DFT results

Task: estimate the r²SCAN result for BiMg4Al3Cr4S16 (P2/m).
Answer: volume 19.6 Å³ per atom

Q: What does HSE06 give for SrAs2O6 (P-31m)?
A: The calculated band gap is 5.72 eV.

Task: estimate the r2SCAN+rVV10 result for half-Heusler YNiBi.
Answer: formation energy -0.76 eV per atom

Q: What does r2SCAN+rVV10 give for CdGa4As4S (R3m)?
A: The shear modulus is 40 GPa and the Young's modulus is 100 GPa.

Task: estimate the GGA-PBEsol result for Hf4CO (P21/c).
Answer: shear modulus 106 GPa and Young's modulus 265 GPa

Task: estimate the r2SCAN+rVV10 result for BaMg2Ge2 (I4/mmm).
Answer: formation energy -0.57 eV per atom

Task: estimate the r²SCAN result for Al5Ge (Cmmm).
Answer: volume 16.2 Å³ per atom

Task: estimate the SCAN result for YSc3O6 (P21/m).
Answer: net magnetic moment 0.00 μB per atom

Q: What does r²SCAN give for the (10-13) surface plane of Ni2ZrGe (P63/mmc)?
A: The surface energy is 2.02 J/m².

Q: What does r²SCAN give for Th2Zn2Te (R-3m)?
A: The net magnetic moment is 0.00 μB per atom.

Task: estimate the learned potential, on a structure that it relaxed and DFT didn't result for the (112) surface of HfZnGe2 (P4/nmm).
Answer: adsorption energy of CO by a learned potential, on a structure that it relaxed and DFT didn't -1.17 eV

Q: What does RPBE give for the (001) surface plane of Sr3MgSn3 (Pmmn)?
A: The adsorption energy of N by RPBE is 0.64 eV.

Q: What does a search for surface states (r2SCAN) give for half-Heusler NbRuSb (F-43m) (remark: may differ on a face or cut of like energy)?
A: The calculated part of the gap that surface states fill is 0.57 eV.

Q: What does r²SCAN give for cubic pyrochlore cadmium niobate?
A: The shear modulus is 86 GPa and the Young's modulus is 221 GPa.

Q: What does the study of adsorption in HSE06 (starting from r2SCAN's structures) give for the (10-11) surface plane of SrBe3O4 (P-62c)?
A: The adsorption energy of NH3 by HSE06 is -1.66 eV.

Q: What does the study of adsorption in HSE06+D4 (starting from r2SCAN's structures) give for the (112) surface plane of La2Ni4GaGe3 (P-4m2)?
A: The adsorption energy of H by HSE06+D4 is -0.57 eV, the adsorption energy of CO by HSE06+D4 is -1.72 eV and the adsorption energy of H less that of CO by HSE06+D4 is 1.15 eV.

Task: estimate the r²SCAN result for MnZr2N3 (C2/m).
Answer: bulk modulus 221 GPa

Q: What does GGA-PBEsol give for B32 LiIn?
A: The volume is 19.5 Å³ per atom.
As measured, it has a volume of 19.53 Å³/atom (diffraction).

Q: What does r2SCAN+rVV10 give for the (201) surface plane of NdCu2Sn2 (C2/m)?
A: The surface energy is 1.12 J/m².

Task: estimate the r²SCAN result for tetragonal Nb5Ge3.
Answer: density 8.43 g/cm³, energy above competing phases -38 meV/atom, cohesive energy 6.03 eV/atom and states at Fermi level 0.41 per eV per atom
In experiments on it, the density is 8.55 g/cm³ (W5Si3 type, X-ray density).

Q: What does RPBE give for the (0001) surface of Pt2InTe3 (P-3m1) (remark: on (0001), next to In and Te)?
A: The barrier to splitting gaseous O2 in RPBE is 1.21 eV and the transition-state energy for splitting O2 in RPBE is 1.21 eV.

Task: estimate the the RPA on a reaction (on r2SCAN's orbitals, with some energies from r2SCAN) result for Sc2SnSb (Cmcm) (reaction: uptake_O2) (remark: from its rivals and with the correction of another form of a product).
Answer: energy given off on taking up O2 by the RPA 11.21 eV per molecule

Q: What does r²SCAN give for the (0001) surface plane of ThCu2P2 (P-3m1)?
A: The ionization potential is 4.52 eV.

Task: estimate the the study of a defect (r2SCAN, against HSE06's band edges) result for the fluorine interstitial in Ag6SiO4(SO4) (I41/amd).
Answer: defect's formation energy in mid-gap, under the growth that favours it 1.62 eV and interstitial's formation energy in mid-gap, from its element -0.90 eV

Q: What does evGW0 from r2SCAN give for AlGeSe3 (P-31m)?
A: The least direct gap by evGW0 is 2.98 eV.

Task: estimate the r²SCAN result for Ba2ZnSb2 (Ibam).
Answer: volume 36.2 Å³ per atom
Experimentally, it has a volume of 35.37 Å³/atom (200 K, diffraction).

Task: estimate the r²SCAN result for K3Au5Pb (Imma).
Answer: formation energy -0.36 eV per atom

Task: estimate the r²SCAN result for the (10-11) surface of C14 YMg2 (P63/mmc).
Answer: surface energy 1.01 J/m²

Q: What does r²SCAN give for Fe4Ag (Fmmm)?
A: The calculated band gap is 0.00 eV.

Q: What does r2SCAN+rVV10 give for AgV2S4 (P3m1)?
A: The density is 4.72 g/cm³, the energy above competing phases is 36 meV/atom, the cohesive energy is 4.52 eV/atom and the states at Fermi level is 0.30 per eV per atom.

Task: estimate the r²SCAN result for ZnBeSe2 (I-42d).
Answer: electronic permittivity by r2SCAN 6.00

Task: estimate the r²SCAN result for NiRh2F9 (P321).
Answer: formation energy -1.84 eV per atom